DFT results

formula; symmetry; system; theory; remark; result; experiment
Fe₂CoNi; P4/mmm, no. 123; at 5 GPa; DFT-PBEsol; -; volume 10.7 Å³ per atom; -
fcc Al; -; -; EAM (force field); -; volume 16.6 Å³ per atom; volume 16.60 Å³/atom (diffraction)
BeLa₂As₂Te; P-6m2, no. 187; -; DFT-r2SCAN; -; hole mass (harmonic mean over directions) 0.497 m_e; -
stannite Cu2MnSnSe4; I-42m; -; DFT-PBE; -; "density of states within about 0.2 eV of the Fermi level 0.189 states/eV per atom; spin polarisation near the Fermi level 9.62 %; largest spin moment on one atom 4.121 μB"; -
ordered In₀.₇₅Ga₀.₂₅P₀.₂₅As₀.₇₅; Pm, no. 6; (100) plane strained biaxially by -2.4%; DFT-PBEsol; -; volume 25.5 Å³ per atom; -
Al4AsPSb2; Fmm2; -; DFT-r2SCAN; doubtful; mean electron mass 0.31 electron masses; -
α-NaH2N; Fddd; -; DFT-PBE; -; hole mass (harmonic mean over directions) 2.246 m_e; -
ordered Hf₀.₅Zr₀.₅O₂; P-4m2, no. 115; under uniaxial strain of -1.6% in the [110] direction; DFT-PBEsol; -; calculated band gap 4.21 eV; -